Within DD-RSH-CAM with spin-orbit coupling, Ga<sub>7</sub>BN<sub>8</sub> (Cm) is found to have a calculated band-gap energy of 3.81 eV. Within DD-r2SCANH with spin-orbit coupling, CaTe3O8 (P42/m) is found to have a calculated band-gap energy of 4.50 eV. Within G0W0 with spin-orbit coupling, RbTlHfSe<sub>3</sub> (P2<sub>1</sub>/m) is found to have a calculated band-gap energy of 2.07 eV. Within r²SCAN, Sc<sub>2</sub>RuGe<sub>2</sub> (P4/mbm) is found to have a calculated band-gap energy of 0.00 eV. Mg2HgSe3 (Cc) was studied in HSE06, where its calculated band-gap energy equals 2.15 eV. In experiments on La2Ti2O7 (P21), the optical gap is 4.0 eV. orthorhombic La<sub>2</sub>Ti<sub>2</sub>O<sub>7</sub> (Cmc2<sub>1</sub>) was studied in HSE06, where its calculated band-gap energy equals 4.39 eV. Within r2SCAN+rVV10, Ni<sub>7</sub>InAs<sub>2</sub> (I4/mmm) is found to have a calculated band-gap energy of 0.00 eV. Sb2OSe2 (C2/m) was studied in HSE06+D3, where its calculated band-gap energy equals 1.25 eV. In experiments on Li2ZrTeO6 (R3), the band gap is 4.08 eV. Within DD-r2SCANH with spin-orbit coupling, Li<sub>2</sub>ZrTeO<sub>6</sub> (R3) is found to have a calculated band-gap energy of 6.11 eV. Within HSE06, TlYP<sub>2</sub>Se<sub>6</sub> (P2<sub>1</sub>) is found to have a calculated band-gap energy of 2.08 eV. Within HSE06, MgZnGe<sub>2</sub>As<sub>4</sub> (I-4) is found to have a calculated band-gap energy of 1.22 eV. sulvanite-type Cu<sub>3</sub>NbS<sub>4</sub> was studied in DD-RSH-CAM with spin-orbit coupling, where its calculated band-gap energy equals 3.21 eV. Ti<sub>5</sub>Ga<sub>3</sub>O (P6<sub>3</sub>/mcm) was studied in PBEsol, where its calculated band-gap energy equals 0.00 eV. Experimentally, Fe2As (P4/nmm) has a band gap of 0 eV (metallic, no gap). Within r²SCAN, Fe<sub>2</sub>As (P4/nmm) is found to have a calculated band-gap energy of 0.00 eV. Within HSE06, Mg<sub>2</sub>Sn<sub>3</sub>O<sub>8</sub> (P6<sub>3</sub>mc) is found to have a calculated band-gap energy of 4.03 eV. Within HSE06 with spin-orbit coupling, cubic K2SiH6 (Fm-3m) is found to have a calculated band-gap energy of 3.13 eV.